osbornite (TiN), -1% uniaxial strain along [110]
functional: DFT (PBEsol)
remark: without LO-TO splitting
highest-frequency Γ mode without LO–TO splitting: 549 cm-1

hexagonal La2O3 [P-3m1, no. 164], +1% biaxial strain in the (0001) plane, other dimensions held
functional: DFT (PBE)
remark: without LO-TO splitting
highest-frequency Γ mode without LO–TO splitting: 420 cm-1
measured: unstrained La2O3 (P-3m1): highest zone-centre phonon 408 cm⁻¹ (single crystal, Raman spectroscopy)

MgHgSe2 [R3m], -0.8% biaxial strain in the (0001) plane
functional: DFT (PBE)
remark: without LO-TO splitting
highest-frequency Γ mode without LO–TO splitting: 260 cm-1

SnSi3 [R3m], on the lattice of GeSi3
functional: DFT (PBE)
remark: without LO-TO splitting
highest-frequency Γ mode without LO–TO splitting: 521 cm-1

MgCdZnO3 [P3m1, no. 156], +1% biaxial strain in the (11-20) plane
functional: DFT (PBEsol)
remark: without LO-TO splitting
highest-frequency Γ mode without LO–TO splitting: 518 cm-1

hcp Fe [P6_3/mmc, no. 194]
functional: DFT (PBEsol)
remark: without LO-TO splitting
highest-frequency Γ mode without LO–TO splitting: 341 cm-1

CaPbTe2 [P4/mmm], +2.4% biaxial strain in the (001) plane
functional: DFT (PBE)
remark: without LO-TO splitting
highest-frequency Γ mode without LO–TO splitting: 148 cm-1

HgSnBi2 [R3m, no. 160]
functional: PET-OMat-S (machine-learned potential)
remark: without LO-TO splitting
highest-frequency Γ mode without LO–TO splitting: 144 cm-1

PdAu4Cu3Sn4 [C2/m, no. 12]
functional: PET-OMAD-S (machine-learned potential)
remark: without LO-TO splitting
highest-frequency Γ mode without LO–TO splitting: 194 cm-1

Cd4S3Se [P3m1, no. 156], -1.5% biaxial strain in the (0001) plane, other dimensions held
functional: DFT (PBE)
remark: without LO-TO splitting
highest-frequency Γ mode without LO–TO splitting: 290 cm-1

CdZnO2 [P3m1], +1.5% biaxial strain in the (0001) plane
functional: PET-OMat-S (machine-learned potential)
remark: without LO-TO splitting
highest-frequency Γ mode without LO–TO splitting: 497 cm-1

Fe2Pt2Pd3 [I4/mmm, no. 139]
functional: MACE-MPA-0 (machine-learned potential)
remark: without LO-TO splitting
highest-frequency Γ mode without LO–TO splitting: 240 cm-1

Pb2CuHgO4 [P4/mmm, no. 123]
functional: MACE-MPA-0 (machine-learned potential)
remark: without LO-TO splitting
highest-frequency Γ mode without LO–TO splitting: 555 cm-1

Hg3SnSe2Te2 [Pmmm]
functional: PET-MAD-S 1.6 (machine-learned potential)
remark: without LO-TO splitting
highest-frequency Γ mode without LO–TO splitting: 138 cm-1

Co4Ni4Si3Ge [Pm, no. 6]
functional: PET-OMat-S (machine-learned potential)
remark: without LO-TO splitting
highest-frequency Γ mode without LO–TO splitting: 392 cm-1

Pb2SSe [P3m1]
functional: PET-OMat-S (machine-learned potential)
remark: without LO-TO splitting
highest-frequency Γ mode without LO–TO splitting: 151 cm-1

Mo4SSe4Te3 [P3m1, no. 156], +1% biaxial strain in the (0001) plane
functional: PET-OMat-S+D3(BJ) (machine-learned potential)
remark: without LO-TO splitting
highest-frequency Γ mode without LO–TO splitting: 416 cm-1

ZnTe [F-43m], +2.4% biaxial strain in the (001) plane
functional: revPBE+D3(BJ)
remark: without LO-TO splitting
highest-frequency Γ mode without LO–TO splitting: 186 cm-1
measured: unstrained ZnTe (zinc blende, F-43m): highest zone-centre phonon 177 cm⁻¹ (single crystal, 300 K, off-resonance Raman)

HfZr4Se10 [R-3m, no. 166]
functional: MACE-MPA-0 (machine-learned potential)
remark: without LO-TO splitting
highest-frequency Γ mode without LO–TO splitting: 223 cm-1

Sc4InN5 [R-3m, no. 166]
functional: DFT (PBEsol)
remark: without LO-TO splitting
highest-frequency Γ mode without LO–TO splitting: 638 cm-1

zinc-blende InP [F-43m, no. 216], +2.4% uniaxial strain along [001]
functional: PBE+D3(BJ)
remark: without LO-TO splitting
highest-frequency Γ mode without LO–TO splitting: 295 cm-1
measured: unstrained InP (zinc blende, F-43m): highest zone-centre phonon 302 cm⁻¹ (confocal micro-Raman)

CoNiAl2 [P4/mmm, no. 123], at 3 GPa
functional: PET-OMAD-S (machine-learned potential)
remark: without LO-TO splitting
highest-frequency Γ mode without LO–TO splitting: 385 cm-1

AgAlH4 [I41/a], on the lattice of NaAlH4
functional: PBE+D3(BJ)
remark: without LO-TO splitting
highest-frequency Γ mode without LO–TO splitting: 1558 cm-1

IrCo3 [Pm-3m, no. 221], on the lattice of TaCo3
functional: DFT (PBEsol)
remark: doubtful; without LO-TO splitting
highest-frequency Γ mode without LO–TO splitting: 211 cm-1